{"formula": "L21 Ru₂FeSn", "case": "(311) face", "xc": "DFT-r2SCAN", "vacuum work function [eV]": 4.30}
{"formula": "GdCd₂Sn", "sg": "#139", "xc": "DFT-r2SCAN", "total magnetic moment per atom [μB per atom]": 0.00}
{"formula": "CaPtAl₆", "sg": "#123", "xc": "DFT-r2SCAN", "DFT-r2SCAN adsorption energy of atomic oxygen [eV]": -2.188}
{"formula": "NiIrO₄", "sg": "#65", "case": "(010) face", "xc": "DFT-r2SCAN", "DFT-r2SCAN adsorption energy of atomic chlorine [eV]": 0.71}
{"formula": "TiCuAl", "sg": "#38", "xc": "DFT-r2SCAN", "computed energy band gap [eV]": 0.00}
{"formula": "Ge2Te3", "sg": "P-31m", "case": "(0001) surface", "xc": "r2SCAN+D4", "E_surf [J/m2]": 0.10}
{"formula": "ZrNb₃", "sg": "#71", "xc": "DFT-r2SCAN", "ΔE_f [eV per atom]": 0.07}
{"formula": "Ca₂HfO₄", "sg": "#55", "case": "(111) face", "xc": "G₀W₀@r2SCAN, with the vacuum from r2SCAN", "EA (G0W0) [eV]": 0.28, "IP (G0W0, most stable surface) [eV]": 6.57}
{"formula": "Nb₃B₂", "sg": "#127", "case": "nitrogen at an interstitial site", "xc": "DFT-PBEsol", "remark": "sensitive to the k-mesh", "binding energy of a single interstitial N atom [eV]": 0.24}
{"formula": "Zr₃Zn", "sg": "#139", "case": "(100) face", "xc": "DFT-PBEsol", "vacuum work function [eV]": 3.70}
{"formula": "CsTmZnSe₃", "sg": "#63", "xc": "r2SCAN+rVV10", "mean atomic volume [Å3/atom]": 29.0, "expt.": "volume = 29.27 Å³/atom (153 K, diffraction)"}
{"formula": "Mn5Ga6", "sg": "C2/m", "xc": "DFT-r2SCAN", "K_0 [GPa]": 82}
{"formula": "Cd₁₂Zn₄Se₁₅S", "sg": "#160", "xc": "DFT-HSE06", "computed energy band gap [eV]": 1.73}
{"formula": "Gd7Ni8SbO16", "sg": "P-1", "xc": "DFT-r2SCAN", "mean atomic volume [Å3/atom]": 16.0}
{"formula": "HgCd₄Te₅", "sg": "#160", "xc": "DFT-r2SCAN", "ΔE_f [eV per atom]": -0.49}
{"formula": "VCr2C", "sg": "Cmcm", "xc": "DFT-r2SCAN", "shear modulus μ [GPa]": 158, "Young's modulus of elasticity [GPa]": 403}
{"formula": "MnAl15Sb12As4", "sg": "R3m", "xc": "r2SCAN+rVV10", "mean atomic volume [Å3/atom]": 27.5}
{"formula": "stibnite antimony(III) sulfide", "sg": "#62", "case": "neutral sulfur vacancy, sulfur chemical potential at its upper limit", "xc": "r2SCAN+rVV10", "formation enthalpy [eV]": 1.72}
{"formula": "GaAs (gallium(III) arsenide)", "case": "tin-on-gallium substitution", "xc": "a hydrogen-like model (on r2SCAN's band mass)", "remark": "a hydrogen-like estimate", "donor level below the CBM [eV]": 0.01, "depth of the deepest CTL from the closest band edge [eV]": 0.01}
{"formula": "RuB₃₁N₃₂", "sg": "#44", "xc": "r2SCAN+rVV10", "mean atomic volume [Å3/atom]": 9.1}
{"formula": "Sb₃TeS₆", "sg": "#11", "xc": "r2SCAN+rVV10", "total magnetic moment per atom [μB per atom]": 0.00}
{"formula": "TaNbO₄", "sg": "#80", "case": "(130) face", "xc": "DFT-r2SCAN", "E_surf [J/m2]": 1.45}
{"formula": "SmCu4Be", "sg": "P-6m2", "xc": "DFT-r2SCAN", "density [g/cm^3]": 7.99, "signed distance to the hull of all other phases (positive above) [meV/atom]": 42, "N(E_F) [per eV per atom]": 0.62}
{"formula": "Ba₇Sr₈Mg(O₂)₁₆", "sg": "#1", "xc": "r2SCAN0", "density [g/cm^3]": 4.98, "signed distance to the hull of all other phases (positive above) [meV/atom]": 61}
{"formula": "Pd13Sn9", "sg": "P3121", "xc": "DFT-r2SCAN", "ΔE_f [eV per atom]": -0.49}
{"formula": "Sr₂PbN₂", "sg": "#135", "case": "(110) face", "xc": "DFT-r2SCAN", "vacuum work function [eV]": 2.96}
{"formula": "Pt₃₂C", "sg": "#215", "case": "spin polarisation off", "xc": "DFT-r2SCAN", "density [g/cm^3]": 20.75, "E_coh [eV per atom]": 5.69, "N(E_F) [per eV per atom]": 1.596}
{"formula": "matlockite lead fluorochloride", "xc": "r2SCAN+rVV10", "ΔE_f [eV per atom]": -2.09, "expt.": "formation enthalpy = -1.847 eV/atom (298 K)"}
{"formula": "rock-salt lanthanum phosphide", "xc": "DFT-r2SCAN", "computed smallest direct gap [eV]": 0.34, "bandgap calculated with spin–orbit coupling (SOC) [eV]": 0.07}
{"formula": "CdSnN₂ (cadmium tin nitride)", "sg": "#26", "xc": "DFT-r2SCAN", "total magnetic moment per atom [μB per atom]": 0.00}
{"formula": "Sr₂CoMoO₆", "sg": "#12", "xc": "r2SCAN+U", "largest atom-resolved magnetic moment [Bohr magnetons]": 2.61, "magnetic polarization J [T]": 0.00, "energy by which FM order is favored over the best competing order [meV per magnetic atom]": -12}
{"formula": "LaCo₂As₂", "sg": "#139", "xc": "DFT-PBEsol", "largest atom-resolved magnetic moment [Bohr magnetons]": 0.78, "magnetic polarization J [T]": 0.23, "absolute spin polarisation at the Fermi level [%]": 3, "energy by which FM order is favored over the best competing order [meV per magnetic atom]": 7, "expt.": "net moment = 0.176 μB/atom (with 1.98 Co atoms per formula unit, at 10 K, from the magnetisation in a field, on a polycrystal)"}